| Formula | Space group | Case | Method | Remark | Calculated band gap [eV] | experiment |
|---|---|---|---|---|---|---|
| YMo3WCu3O12 | R-3 | - | hybrid DFT (HSE06) | doubtful | 0.81 | - |
| orthorhombic indium gallium sulfide (InGaS3) | Cmc21 | - | DFT (r2SCAN) | - | 2.29 | InGaS3 (P61): band gap = 2.73 eV (imaging spectroscopic ellipsometry) |
| trigonal palladium gold telluride (Pd2AuTe6) | P-31m | (11-20)-oriented surface, 14.2 Å thick layer | DFT (r2SCAN) | - | 0.00 | - |
| NbAg | Pm-3m | - | M06-SX | - | 0.00 | - |
| cubic ZrAuIn intermetallic | F-43m | - | HSE12s | - | 0.53 | - |
| monoclinic Bi5SbS4Te5 | Cm | isolated sheet, 2-layer stack | rVV10 | - | 0.69 | - |
| Mg5Y intermetallic | - | (101)-cut slab, ~13 Å slab cut parallel to {301} of the tetragonal parent structure, with Cd occupying the outermost Mg sites | hybrid DFT (HSE06) | - | 0.00 | - |
| tetragonal magnesium silver gallium selenide (Mg2AgGaSe4) | I-42m | - | DD-PBE0 | - | 2.64 | - |
| tetragonal HfMo2Ga2 intermetallic | P4/mbm | - | hybrid DFT (HSE06) | - | 0.00 | - |
| Ga2Al3Sb5 | I-4m2 | (100) surface, 4.3 Å film | hybrid DFT (HSE06) | - | 1.83 | - |
| tetragonal NbLaPO | P4/nmm | - | DFT-PBEsol | - | 0.00 | - |
| trigonal calcium tin telluride (CaSn2Te3) | P-3m1 | (11-20)-oriented surface, 11.1 Å thick layer | HISS | - | 0.85 | - |
| trigonal AuCu5Sn6 intermetallic | P-31m | - | HISS | - | 0.00 | - |
| thallium cadmium antimonide (TlCdSb) | - | (010)-cut slab, about 10 Å thick, with indium in place of the outermost thallium | hybrid DFT (HSE06) | - | 0.35 | - |
| trigonal tantalum molybdenum gallium carbide (Ta3MoGa2C2) | P3m1 | (11-20)-oriented surface, 4.6 Å thick layer | hybrid DFT (HSE06) | - | 0.00 | - |
| cubic platinum bismuth sulfide (PtBiS) | P213 | (001)-oriented surface, 6.3 Å thick layer | HSEsol+SOC | - | 0.50 | - |
| rhombohedral WTeO6 | R-3 | - | hybrid DFT (HSE06) | - | 3.36 | - |
| trigonal TiWSi2C4 (11-20) surface | P3m1 | 7.9 Å thick layer | HSE12s | - | 0.00 | - |
| Na2AuCoO4 | Amm2 | (010) surface, 9.0 Å film | DFT-PBEsol | not the ground state | 0.00 | - |
| orthorhombic AgHS | Aem2 | isolated sheet, 2-layer stack | r²SCAN+D3(BJ) | - | 2.00 | - |
| Sr2Au2Al | Fdd2 | - | DFT (LDA) | - | 0.00 | - |
| trigonal scandium copper selenide (ScCuSe2) | P-3m1 | - | r²SCANh | - | 0.96 | - |
| Ru2Co3 intermetallic | - | (001)-cut slab, ~13 Å thick ({110} of the parent cubic lattice) | vdW-DF-C09 | - | 0.00 | - |
| monoclinic Mg2Pd2In3 intermetallic | C2/m | (110)-oriented surface, 7.8 Å thick layer | hybrid DFT (HSE06) | - | 0.00 | - |
| rhombohedral SrCu3 intermetallic | R-3m | (11-20)-oriented surface, 8.3 Å thick layer | rev-vdW-DF2 | - | 0.00 | - |
| Ti3SiC | - | (001)-cut slab, thickness t ≈ 12 Å (ordered-cell indices), Ta substitution at the outermost Ti sites | hybrid DFT (HSE06) | - | 0.00 | - |
| hexagonal hafnium zinc indium carbide (Hf4ZnInC2) | P-6m2 | (11-20)-oriented surface, 8.2 Å thick layer | HSE03 | - | 0.00 | - |
| tetragonal Pd8In intermetallic | I4/mmm | (110)-oriented surface, 11.8 Å thick layer | DFT-PBEsol | - | 0.00 | - |
| monoclinic KHO (010) surface | P21/c | 3.9 Å thick layer | DFT (r2SCAN) | - | 3.62 | - |
| cubic hafnium aluminum nitride (Hf6Al2N) | Fm-3m | (111)-oriented surface, 5.0 Å thick layer | DFT (r2SCAN) | - | 0.00 | - |
| tetragonal GaKPo2 | I4/mcm | - | HISS | - | 1.13 | - |
| tetragonal palladium indium germanide (Pd7InGe2) | I4/mmm | (100)-oriented surface, 8.0 Å thick layer | DFT (r2SCAN) | - | 0.00 | - |